Simulation summary

Q: What does PBEsol give for FePd (P-6m2, #187)?
A: The total magnetic moment per atom is 1.6 μ_B/atom.
Measurements on FePd (disordered fcc, Fm-3m) find a saturation moment per atom of 1.5 μB (298 K, atomically disordered).

Q: What does PBEsol give for ZrVSe4 (Pc, #7) (+1.6% biaxial strain in the (001) plane)?
A: The total magnetic moment per atom is 0.2 μ_B/atom.

Q: What does LDA give for Li2NiZrO4 (C2/m, #12) (-2.4% uniaxial strain along [010])?
A: The total magnetic moment per atom is 0.2 μ_B/atom.

Task: estimate the PBEsol result for La2NiO4 (Fmmm, #69) (+2.25% shear strain between [001] and [110]).
Answer: total magnetic moment per atom 0.0 μ_B/atom

Q: What does LDA give for CoNiSi2 (Pmm2) (+4.5% shear strain between [001] and [010])?
A: The total magnetic moment per atom is 0.0 μ_B/atom.

Q: What does rev-vdW-DF2 give for FeTaTe4 (P-6m2, #187)?
A: The total magnetic moment per atom is 0.3 μ_B/atom.

Q: What does LDA give for TaVO4 (Cmmm)?
A: The total magnetic moment per atom is 0.3 μ_B/atom.

Q: What does PBEsol give for an atomically thin sheet of MnFeSSe (-2.4% uniaxial strain in its plane, at right angles to a shortest lattice vector) (remark: doubtful)?
A: The total magnetic moment per atom is 0.3 μ_B/atom.

Q: What does PBE give for YBiCr2O6 (R3) (+3.6% biaxial strain in the (0001) plane)?
A: The total magnetic moment per atom is 0.6 μ_B/atom.

Q: What does PBE give for TmAg2B2C (I4/mmm, #139)?
A: The total magnetic moment per atom is 0.2 μ_B/atom.

Q: What does PBEsol give for KCo2Hg9 (P6/mmm, #191)?
A: The total magnetic moment per atom is 0.2 μ_B/atom.

Q: What does vdW-DF-cx give for Fe2Sb (P4/nmm)?
A: The total magnetic moment per atom is 1.6 μ_B/atom.

Task: estimate the PBEsol result for alpha-Co (P6_3/mmc, #194).
Answer: total magnetic moment per atom 1.5 μ_B/atom
In experiments on Co (P63/mmc), the saturation moment per atom is 1.72 μB (single crystal, Magnetization curves down to 2.4 K).

Task: estimate the LAK result for GdYPt2Sn2 (R3m, #160) (on the lattice of GdYPt2Bi2).
Answer: total magnetic moment per atom 1.4 μ_B/atom

Task: estimate the HSE06 result for a sheet of CoBr2 (on the lattice of CoCl2).
Answer: total magnetic moment per atom 1.0 μ_B/atom

Task: estimate the PBE+U result for KMnB3O6 (P-1).
Answer: total magnetic moment per atom 0.0 μ_B/atom